TeS$_4$O$_{14}$ [#14]; hybrid DFT (HSE06); calculated energy gap: 5.17 eV
CaZnSi$_2$O$_6$ clinopyroxene; an optimally tuned hybrid with spin-orbit coupling; calculated energy gap: 7.81 eV
pyrochlore Nd$_2$Sn$_2$O$_7$; hybrid DFT (HSE06) (remark: 4f levels left out); calculated energy gap: 4.45 eV [observed: band gap 3.5 eV (pyrochlore)]
Ba$_{15}$SnTe$_8$O$_{40}$ [#1]; G0W0 with spin-orbit coupling; calculated energy gap: 4.56 eV
YAlN2 [Pna21]; DFT (r2SCAN); calculated energy gap: 2.78 eV
Ge$_7$WF$_{32}$ [#160]; hybrid DFT (HSE06); calculated energy gap: 1.94 eV
BiInS$_2$ [#14]; hybrid DFT (HSE06); calculated energy gap: 0.88 eV
Mg$_4$TeSe$_2$S [#31]; hybrid DFT (HSE06); calculated energy gap: 3.60 eV
Zn$_2$GeSe$_4$ [#82]; G0W0 with spin-orbit coupling; calculated energy gap: 2.24 eV
Mg3Rh2Hg [C2/m]; DFT (r2SCAN); calculated energy gap: 0.00 eV
Zr$_{31}$MoN$_{32}$ [#221]; DFT (r2SCAN); calculated energy gap: 0.00 eV
Y$_3$Si$_5$ON$_9$ [#57]; hybrid DFT (HSE06); calculated energy gap: 3.82 eV [observed: band gap 4.0 eV (powder)]
CeCu2Sn2 [P4/nmm]; DFT (r2SCAN); calculated energy gap: 0.00 eV
SrCuSeF [P4/nmm]; an optimally tuned hybrid with spin-orbit coupling; calculated energy gap: 2.85 eV [observed: SrCuSeF (P4/nmm): optical gap 2.8 eV (at an unstated temperature, by optical transmission, on a film)]
Zn$_{17}$CoW$_{18}$N$_{36}$ [#164]; hybrid DFT (HSE06); calculated energy gap: 0.99 eV
CoMoC$_2$O$_4$N$_2$H$_8$ [#14]; r2SCAN+rVV10; calculated energy gap: 1.53 eV
Ba$_4$DyO(BO$_3$)$_3$ [#8]; hybrid DFT (HSE06) (remark: 4f levels left out); calculated energy gap: 5.44 eV
MgB$_2$O$_4$ [#60]; hybrid DFT (HSE06); calculated energy gap: 7.06 eV
Y$_2$MnSbO$_7$ [#74]; DFT (r2SCAN); calculated energy gap: 0.32 eV
KZnAs [P63/mmc]; DD-r2SCANH with spin-orbit coupling; calculated energy gap: 1.29 eV
Al$_8$SiO$_{14}$ [#26]; hybrid DFT (HSE06); calculated energy gap: 5.12 eV
Mg15ZrSi16O48 [Cmm2]; PBE0; calculated energy gap: 2.25 eV
BiBO$_3$ [#14]; hybrid DFT (HSE06); calculated energy gap: 4.43 eV
TiNb$_2$C$_2$ [#15]; r2SCAN+rVV10; calculated energy gap: 0.00 eV
Bi$_3$TeS$_6$ [#11]; r2SCAN+rVV10; calculated energy gap: 0.00 eV
Ti$_3$SnO$_8$ [#3]; hybrid DFT (HSE06); calculated energy gap: 4.06 eV
α-Ga$_2$O$_3$ [#167]; hybrid DFT (HSE06); calculated energy gap: 4.70 eV [observed: band gap 5.1 eV (α, corundum)]
Cu$_8$Cd$_4$Sn$_3$OsTe$_8$Se$_8$ [#44]; hybrid DFT (HSE06); calculated energy gap: 0.57 eV
half-Heusler ZrNiSn [F-43m]; r2SCAN+rVV10; calculated energy gap: 0.62 eV [observed: band gap 0.46 eV (activation of high-temperature resistivity)]
Nd$_2$S$_3$ [#62]; HSE06+D3 (remark: 4f levels left out); calculated energy gap: 1.39 eV [observed: Nd2S3 (phase not stated): band gap 2.65 eV]
Cu$_2$MgSiSe$_4$ [#31]; r2SCANh; calculated energy gap: 2.06 eV
TaMo$_4$ [#139]; DFT (r2SCAN); calculated energy gap: 0.00 eV